Calculated properties

Nb3Au (space group Pm-3n) was studied in OFR2, where its net magnetization equals 0.00 Bohr magnetons per atom.

Measurements on ZrC (Fm-3m) find a shear modulus of 162 GPa, a Young's modulus of 380 GPa (face-centred cubic, 293 K), a Poisson's ratio of 0.196, a C11 of 472 GPa (cubic, single crystal, 298 K) and a C12 of 99 GPa (rock salt, single crystal). Within revPBE+D3, rock-salt ZrC (space group Fm-3m) is found to have a G_iso of 175 GPa, an E (polycrystalline average) of 421 GPa, an isotropic transverse contraction ratio of 0.202, an elastic tensor component C11 of 512 GPa, an elastic tensor component C12 of 97.3 GPa and an elastic tensor component C13 of 97.3 GPa.

Experimentally, Fe2NiO4 (spinel, Fd-3m) has a saturation moment per atom of 0.343 μB. Within rev-vdW-DF2, inverse spinel Fe2NiO4 (space group Imma) is found to have a net magnetization of 0.28 Bohr magnetons per atom.

Experiment gives HoN (Fm-3m) a smallest direct gap of 1.48 eV (film, optical spectroscopy). Within revPBE, HoN (space group Fm-3m) (remark: 4f levels left out) is found to have a calculated smallest direct gap of 0.56 eV.

orthorhombic LaFeO3 (space group Pnma) (on the r2SCAN+U structure) was studied in B3LYP, where its calculated smallest direct gap equals 3.57 eV.

Within HSE06+D3, L21 SnVNi2 is found to have a local spin moment on V of 1.98 μ_B.

Measurements on Ta (Im-3m) find a bulk modulus of 194 GPa (bcc, ultrasonic measurement). body-centered cubic Ta was studied in r2SCAN, Reuss's bound at 300 K, where its bulk modulus B equals 198 GPa.

As measured, ZnSeO3 (α) has a formation enthalpy of -636.8 kJ/mol (298 K, approximate, derived from dissolution enthalpy, acid solution calorimetry). Within optB88-vdW, ZnSeO3 (space group Pbca) is found to have a formation enthalpy of -1.21 eV per atom.

In experiments on CdCs2Ge3Se8 (P212121), a = 7.705, b = 12.682, c = 17.821 Å (293 K, diffraction, on the paper's own axes). CdCs2Ge3Se8 (space group P2_12_12_1) was studied in RPBE (remark: it relaxed far from the starting structure), where its unit-cell parameter a equals 8.084 Å, its lattice constant b equals 15.052 Å and its c-axis lattice parameter equals 18.556 Å.

In experiments on RhLaO3 (Pnma), the volume is 12.43 Å³/atom (294 K, diffraction). orthorhombic RhLaO3 was studied in r2SCAN+rVV10, where its cell volume per atom equals 12.4 Å3/atom.

When PbCsBr3 (Pnma) is measured, the volume is 39.83 Å³/atom (diffraction). Within DFT (r2SCAN), orthorhombic PbCsBr3 (space group Pnma) is found to have a cell volume per atom of 40.6 Å3/atom.

When LiH (Fm-3m) is measured, the bulk modulus is 32.35 GPa (single crystal, 298 K, 7Li isotope, adiabatic). Within PBE0, LiH (space group Fm-3m) is found to have a bulk modulus B of 37 GPa.